First-principles data

[HSE06+D3] MoCl6 (P-31m), at 2 GPa: average volume per atom = 23.2 Å^3/atom
[r²SCAN+rVV10] Mg2C3 (Pnnm): average volume per atom = 12.4 Å^3/atom
[DFT-LDA] RhSn2 (Fm-3m): average volume per atom = 20.6 Å^3/atom; vs experimental value: RhSn2 (I4/mcm): volume = 19.37 Å³/atom (diffraction)
[DFT (r2SCAN)] Al8Hg3Cu (Pm-3m): average volume per atom = 18.8 Å^3/atom
[DFT-LDA] Al3GaN3P (Cm), biaxially strained by +3% in the (010) plane: average volume per atom = 13.0 Å^3/atom
[DFT (PBEsol)] ZrTaC (P31m): average volume per atom = 14.9 Å^3/atom
[PET-OMat-S (machine-learned potential)] GaAg2NaCl6 (R3): average volume per atom = 23.9 Å^3/atom
[GAM] CdKP (P63/mmc): average volume per atom = 29.3 Å^3/atom